[DFT-PBEsol] FeMnNiO₄ in Imma, no. 74 (remark: doubtful: the average over energy may be far from the value at the Fermi level itself, and can even change the other way): spin polarisation in the vicinity of the Fermi level = 69.84 %
[DFT-PBEsol] La₂O₆RuSc in P4/mmm, no. 123 (remark: doubtful): spin polarisation in the vicinity of the Fermi level = -22.57 %, highest spin magnetic moment among all atomic sites = 0.515 μB
[DFT-PBEsol] MoN₂O₂Sc₂ in P6̄m2, no. 187, in the Y₂MoN₂O₂ lattice (remark: doubtful): spin polarisation in the vicinity of the Fermi level = -9.98 %
[DFT-PBE] Co₂LiO₄ in P2/m, no. 10, uniaxially strained by -0.75% along [010]: spin polarisation in the vicinity of the Fermi level = -89.83 %, highest spin magnetic moment among all atomic sites = 0.444 μB, tension-positive uniaxial stress = -2.136 GPa
[DFT-PBEsol] γ′-Fe₃NNi, uniaxially strained by +1.5% along [110]: spin polarisation in the vicinity of the Fermi level = -46.03 %, highest spin magnetic moment among all atomic sites = 2.291 μB, strain energy per atom = 1.271 meV/atom, tension-positive uniaxial stress = 3.071 GPa
[DFT-PBEsol] Fe4Co in Fmmm, +3% uniaxial strain along [100]: spin polarisation in the vicinity of the Fermi level = 4.87 %, highest spin magnetic moment among all atomic sites = 2.396 μB, strain energy per atom = 4.932 meV/atom, tension-positive uniaxial stress = 4.837 GPa
[DFT-PBE] Co₃Li₄MnO₈ in R3̄m, no. 166, under biaxial strain of -2% in the (0001) plane (remark: doubtful: the average over energy may be far from the value at the Fermi level itself, and can even change the other way): spin polarisation in the vicinity of the Fermi level = -74.64 %
[AM05] La2CoAlO6 in P4/mmm, +2% biaxial strain in the (100) plane (remark: doubtful: the k-mesh, or the interpolation on it, may be too coarse): spin polarisation in the vicinity of the Fermi level = -77.19 %, highest spin magnetic moment among all atomic sites = 0.573 μB
[TPSS] Fe₃Si (triiron silicide) in Pm3̄n, no. 223: spin polarisation in the vicinity of the Fermi level = -13.55 %, highest spin magnetic moment among all atomic sites = 2.234 μB [expt.: Fe3Si (DO3 ordered, Fm-3m): ordered moment 1.35 μB (for Fe, polarized neutron diffraction)]
[DFT-PBE] CeGa₂SbTi₂ in P4mm, no. 99: spin polarisation in the vicinity of the Fermi level = 45.33 %, highest spin magnetic moment among all atomic sites = 0.733 μB
[DFT (r2SCAN)] Ba2RuNbO6 in P4/mmm (remark: doubtful): spin polarisation in the vicinity of the Fermi level = -72.75 %
[DFT-PBE] C₂Mn₅ScSn₂ in I4/mmm, no. 139, under biaxial strain of -0.75% in the (110) plane: spin polarisation in the vicinity of the Fermi level = -33.28 %, highest spin magnetic moment among all atomic sites = 2.774 μB, strain energy per atom = 0.540 meV/atom, ⟨σ∥⟩ (tension positive) = -1.031 GPa
[DFT-PBEsol] Ni₂Pd in P3̄m1, no. 164, uniaxially strained by +2% along [0001] (remark: doubtful): spin polarisation in the vicinity of the Fermi level = -76.58 %
[DFT (LDA)] NaCl-type thulium antimonide: spin polarisation in the vicinity of the Fermi level = -90.57 %, highest spin magnetic moment among all atomic sites = 1.530 μB
[DFT-PBEsol] Fe₃C (iron carbide) in Pnma, no. 62: spin polarisation in the vicinity of the Fermi level = -8.81 %, highest spin magnetic moment among all atomic sites = 1.794 μB
[DFT-PBE] LaLiO₆Ru₂ in P4/mmm, no. 123 (remark: doubtful): spin polarisation in the vicinity of the Fermi level = 12.48 %